Benchmark for tetragonal perovskite BaTiO3

### Polarization
| source | value | notes |
|---|---|---|
| r²SCAN | 40 μC/cm² | calculated |
| expt. | 26 μC/cm² | spontaneous polarisation, 298 K, bulk |
| expt. | 25 μC/cm² | spontaneous polarisation, tetragonal perovskite, 298 K |
| expt. | 27 μC/cm² | spontaneous polarisation |
| expt. | 26.3 μC/cm² | spontaneous polarisation |

### C44
| source | value | notes |
|---|---|---|
| HSE06+D3 | 107 GPa | calculated |
| expt. | 54.3 GPa | tetragonal, single crystal, constant electric field |
| expt. | 54.4 GPa | tetragonal, single crystal, 298 K, constant electric field |
| expt. | 55 GPa | tetragonal, 298 K |
| expt. | 54.35 GPa | tetragonal, single crystal, 298 K |

### Lattice constant a
| source | value | notes |
|---|---|---|
| LDA | 3.932 Å | calculated |
| PBEsol | 3.962 Å | calculated |
| r²SCAN | 3.973 Å | calculated |
| vdW-DF2 | 4.036 Å | calculated |
| vdW-DF-cx | 3.966 Å | calculated |
| r²SCAN+rVV10 | 3.967 Å | calculated |
| HSE06 | 3.951 Å | calculated |
| HSE06+D3 | 3.93 Å | calculated |
| PBE0 | 3.951 Å | calculated |
| PBE | 3.996 Å | calculated |
| optB86b-vdW | 3.977 Å | calculated |
| r²SCANh | 3.959 Å | calculated |
| revPBE+D3 | 3.975 Å | calculated |
| revTPSS | 3.985 Å | calculated |
| expt. | 4 Å | tetragonal perovskite (E2_1) |
| expt. | 3.992 Å | tetragonal perovskite, 298 K |
| expt. | 3.994 Å | perovskite |
| expt. | 4.01 Å | - |

### Young's modulus
| source | value | notes |
|---|---|---|
| HSE06+D3 | 245 GPa | calculated |
| expt. | 110 GPa | ceramic, poled |

### C33
| source | value | notes |
|---|---|---|
| HSE06+D3 | 160 GPa | calculated |
| expt. | 164.86 GPa | tetragonal, single crystal, 298 K |
| expt. | 165 GPa | single crystal |
| expt. | 151 GPa | - |

### Electronic dielectric constant
| source | value | notes |
|---|---|---|
| SOGGA | 6.398 | calculated |
| r²SCAN+D3(BJ)-ATM | 5.517 | calculated |
| LDA | 6.282 | calculated |
| PBE+U | 5.639 | calculated |
| r²SCAN | 5.455 | calculated |
| r²SCAN+rVV10 with independent particles and HSE06's gap | 5.07 | calculated |
| RPBE+U | 5.262 | calculated |
| PBE | 5.825 | calculated |
| HSE06 | 4.91 | calculated |
| PBEsol | 6.206 | calculated |
| r²SCAN shifted to the HSE06 gap | 4.98 | calculated |
| PBEsol+U | 5.737 | calculated |
| revPBE+U | 5.381 | calculated |
| AK13 | 5.473 | calculated |
| expt. | 5.3 | tetragonal perovskite, single crystal, ellipsometry |
| expt. | 5.4 | - |

### Highest zone-center phonon (calculated without LO-TO splitting)
| source | value | notes |
|---|---|---|
| PET-OMat-S (machine-learned potential) | 576 cm⁻¹ | calculated |
| r²SCAN+D3(BJ)-ATM | 543.2 cm⁻¹ | calculated |
| SevenNet-0 (machine-learned potential) | 600.1 cm⁻¹ | calculated |
| PET-OMAD-S (machine-learned potential) | 519.4 cm⁻¹ | calculated |
| PET-MAD-S 1.6 (machine-learned potential) | 526.3 cm⁻¹ | calculated |
| r²SCAN | 551.9 cm⁻¹ | calculated |
| PBE | 572.6 cm⁻¹ | calculated |
| SOGGA | 504 cm⁻¹ | calculated |
| MACE-MPA-0+D3(BJ) (machine-learned potential) | 520.7 cm⁻¹ | calculated |
| r²SCAN+D3(BJ) | 541 cm⁻¹ | calculated |
| HSE06 | 584 cm⁻¹ | calculated |
| PBEsol | 520.5 cm⁻¹ | calculated |
| LDA | 506.4 cm⁻¹ | calculated |
| PW91 | 544.3 cm⁻¹ | calculated |
| expt. | 520 cm⁻¹ | tetragonal perovskite, powder, 300 K, Raman spectroscopy |
| expt. | 515 cm⁻¹ | single crystal, Raman |
| expt. | 519 cm⁻¹ | polycrystal, Raman |

### Density
| source | value | notes |
|---|---|---|
| PBE | 5.762 g/cm³ | calculated |
| r²SCANh | 6 g/cm³ | calculated |
| PBEsol | 6.072 g/cm³ | calculated |
| LDA | 6.235 g/cm³ | calculated |
| r²SCAN | 5.97 g/cm³ | calculated |
| HSE06 | 6 g/cm³ | calculated |
| r²SCAN+rVV10 | 6.05 g/cm³ | calculated |
| expt. | 6 g/cm³ | perovskite, approximate |
| expt. | 6.01 g/cm³ | tetragonal, single crystal |
| expt. | 6.017 g/cm³ | - |
| expt. | 5.9988 g/cm³ | tetragonal, single crystal, 298 K |

### Lattice constant c
| source | value | notes |
|---|---|---|
| r²SCAN+D3 | 4.072 Å | calculated |
| PBEsol | 4.054 Å | calculated |
| PBE0 | 4.129 Å | calculated |
| vdW-DF2 | 4.356 Å | calculated |
| LDA | 3.975 Å | calculated |
| BLYP | 4.567 Å | calculated |
| revPBE | 4.346 Å | calculated |
| r²SCAN | 4.11 Å | calculated |
| PBE | 4.227 Å | calculated |
| HSE06 | 4.11 Å | calculated |
| B3LYP | 4.343 Å | calculated |
| PBE+D3 | 4.094 Å | calculated |
| r²SCAN0 | 4.09 Å | calculated |
| r²SCAN+rVV10 | 4.065 Å | calculated |
| expt. | 4.036 Å | tetragonal perovskite, 298 K |
| expt. | 4.036 Å | ferroelectric tetragonal perovskite, 300 K |
| expt. | 4.04 Å | tetragonal perovskite |

### Volume
| source | value | notes |
|---|---|---|
| CHGNet 0.3.0 (machine-learned potential) | 13.45 Å³/atom | calculated |
| revTPSS | 12.87 Å³/atom | calculated |
| r²SCAN | 12.98 Å³/atom | calculated |
| SevenNet-0+D3(BJ) (machine-learned potential) | 13.11 Å³/atom | calculated |
| SevenNet-l3i5 (machine-learned potential) | 13.46 Å³/atom | calculated |
| PBE | 13.44 Å³/atom | calculated |
| PBEsol | 12.75 Å³/atom | calculated |
| RPBE+U | 14.02 Å³/atom | calculated |
| RPBE | 13.96 Å³/atom | calculated |
| HSE06 | 12.9 Å³/atom | calculated |
| revPBE | 13.85 Å³/atom | calculated |
| HISS | 12.71 Å³/atom | calculated |
| LDA | 12.35 Å³/atom | calculated |
| rVV10 | 13.34 Å³/atom | calculated |
| expt. | 12.85 Å³/atom | diffraction |
| expt. | 12.86 Å³/atom | diffraction |
| expt. | 12.86 Å³/atom | diffraction |